We ran r2SCAN+rVV10, harmonic on Pa3Co3Sb4 (protactinium cobalt antimonide) (No. 220) (element: Sb) and found that its lowest Γ-point optical phonon frequency (r2SCAN, negative if imaginary) is 77 1/cm, its ω_max(Γ) (r2SCAN, no LO-TO splitting) is 240 1/cm, its softest cell-doubling zone-boundary phonon in r2SCAN (imaginary frequencies given as negative) is 54 1/cm, its phonon ω_min (r2SCAN, negative if imaginary, else 0) is 0 1/cm, its highest r2SCAN phonon frequency is 243 1/cm and its avg. phonon freq. (DFT, r2SCAN) is 144 1/cm.

When FNbO2 (No. 51) is calculated with r2SCAN, harmonic, the lowest Γ-point optical phonon frequency (r2SCAN, negative if imaginary) is -84 1/cm, the ω_max(Γ) (r2SCAN, no LO-TO splitting) is 940 1/cm, the softest cell-doubling zone-boundary phonon in r2SCAN (imaginary frequencies given as negative) is -61 1/cm, the phonon ω_min (r2SCAN, negative if imaginary, else 0) is -84 1/cm and the highest r2SCAN phonon frequency is 1018 1/cm.

We ran r2SCAN, harmonic on Ba2PdRhN2 (barium palladium rhodium nitride) (No. 47) and found that its lowest Γ-point optical phonon frequency (r2SCAN, negative if imaginary) is 70 1/cm, its ω_max(Γ) (r2SCAN, no LO-TO splitting) is 737 1/cm, its softest cell-doubling zone-boundary phonon in r2SCAN (imaginary frequencies given as negative) is 32 1/cm, its phonon ω_min (r2SCAN, negative if imaginary, else 0) is 0 1/cm, its highest r2SCAN phonon frequency is 737 1/cm and its avg. phonon freq. (DFT, r2SCAN) is 236 1/cm.

We ran r2SCAN, harmonic on BaIn2Al2 (I4/mmm) and found that its lowest Γ-point optical phonon frequency (r2SCAN, negative if imaginary) is 64 1/cm, its ω_max(Γ) (r2SCAN, no LO-TO splitting) is 346 1/cm, its softest cell-doubling zone-boundary phonon in r2SCAN (imaginary frequencies given as negative) is 58 1/cm, its phonon ω_min (r2SCAN, negative if imaginary, else 0) is 0 1/cm, its highest r2SCAN phonon frequency is 346 1/cm and its avg. phonon freq. (DFT, r2SCAN) is 143 1/cm.

We ran r2SCAN+rVV10, harmonic on BaMg2Sb2 (barium magnesium antimonide) (No. 164) (element: Sb) and found that its lowest Γ-point optical phonon frequency (r2SCAN, negative if imaginary) is 73 1/cm, its ω_max(Γ) (r2SCAN, no LO-TO splitting) is 246 1/cm, its softest cell-doubling zone-boundary phonon in r2SCAN (imaginary frequencies given as negative) is 43 1/cm, its phonon ω_min (r2SCAN, negative if imaginary, else 0) is 0 1/cm, its highest r2SCAN phonon frequency is 269 1/cm and its avg. phonon freq. (DFT, r2SCAN) is 141 1/cm.

When intermetallic AcPd3 (No. 221) is calculated with r2SCAN, harmonic, the lowest Γ-point optical phonon frequency (r2SCAN, negative if imaginary) is 75 1/cm, the ω_max(Γ) (r2SCAN, no LO-TO splitting) is 137 1/cm, the softest cell-doubling zone-boundary phonon in r2SCAN (imaginary frequencies given as negative) is 54 1/cm, the phonon ω_min (r2SCAN, negative if imaginary, else 0) is 0 1/cm, the highest r2SCAN phonon frequency is 145 1/cm and the avg. phonon freq. (DFT, r2SCAN) is 96 1/cm.

When intermetallic Mg3In (No. 225) is calculated with r2SCAN, harmonic, the lowest Γ-point optical phonon frequency (r2SCAN, negative if imaginary) is 122 1/cm, the ω_max(Γ) (r2SCAN, no LO-TO splitting) is 234 1/cm, the softest cell-doubling zone-boundary phonon in r2SCAN (imaginary frequencies given as negative) is -49 1/cm, the largest imaginary phonon frequency (r2SCAN, given as negative, 0 if none) is -49 1/cm and the highest r2SCAN phonon frequency is 255 1/cm.

When NaBiTe2 (sodium bismuth telluride) (No. 166) (element: Na) is calculated with r2SCAN, harmonic, the lowest Γ-point optical phonon frequency (r2SCAN, negative if imaginary) is 61 1/cm, the ω_max(Γ) (r2SCAN, no LO-TO splitting) is 143 1/cm, the softest cell-doubling zone-boundary phonon in r2SCAN (imaginary frequencies given as negative) is 26 1/cm, the phonon ω_min (r2SCAN, negative if imaginary, else 0) is 0 1/cm, the highest r2SCAN phonon frequency is 172 1/cm and the avg. phonon freq. (DFT, r2SCAN) is 88 1/cm.

We ran r2SCAN, harmonic on LuAgMgS3 (lutetium silver magnesium sulfide) (No. 156) and found that its lowest Γ-point optical phonon frequency (r2SCAN, negative if imaginary) is 12 1/cm, its ω_max(Γ) (r2SCAN, no LO-TO splitting) is 351 1/cm, its softest cell-doubling zone-boundary phonon in r2SCAN (imaginary frequencies given as negative) is 7 1/cm, its phonon ω_min (r2SCAN, negative if imaginary, else 0) is 0 1/cm, its highest r2SCAN phonon frequency is 359 1/cm and its avg. phonon freq. (DFT, r2SCAN) is 178 1/cm.

We ran r2SCAN, harmonic on LiF (Fm-3m) and found that its lowest Γ-point optical phonon frequency (r2SCAN, negative if imaginary) is 319 1/cm, its ω_max(Γ) (r2SCAN, no LO-TO splitting) is 319 1/cm, its softest cell-doubling zone-boundary phonon in r2SCAN (imaginary frequencies given as negative) is 221 1/cm, its phonon ω_min (r2SCAN, negative if imaginary, else 0) is 0 1/cm, its highest r2SCAN phonon frequency is 659 1/cm and its avg. phonon freq. (DFT, r2SCAN) is 336 1/cm. Experimentally, it has a highest zone-centre phonon of 305.2 cm⁻¹.

We ran r2SCAN, harmonic on Li2TiO3 (lithium titanium oxide) (No. 44) and found that its lowest Γ-point optical phonon frequency (r2SCAN, negative if imaginary) is 153 1/cm, its ω_max(Γ) (r2SCAN, no LO-TO splitting) is 639 1/cm, its softest cell-doubling zone-boundary phonon in r2SCAN (imaginary frequencies given as negative) is 68 1/cm, its phonon ω_min (r2SCAN, negative if imaginary, else 0) is 0 1/cm, its highest r2SCAN phonon frequency is 854 1/cm and its avg. phonon freq. (DFT, r2SCAN) is 399 1/cm.

We ran r2SCAN, harmonic on Li2O (P63/mmc) and found that its lowest Γ-point optical phonon frequency (r2SCAN, negative if imaginary) is -251 1/cm, its ω_max(Γ) (r2SCAN, no LO-TO splitting) is 699 1/cm, its softest cell-doubling zone-boundary phonon in r2SCAN (imaginary frequencies given as negative) is -286 1/cm, its phonon ω_min (r2SCAN, negative if imaginary, else 0) is -286 1/cm and its highest r2SCAN phonon frequency is 833 1/cm. Measurements on Li2O (antifluorite, Fm-3m) find a highest zone-centre phonon of 520 cm⁻¹ (powder, Raman spectroscopy).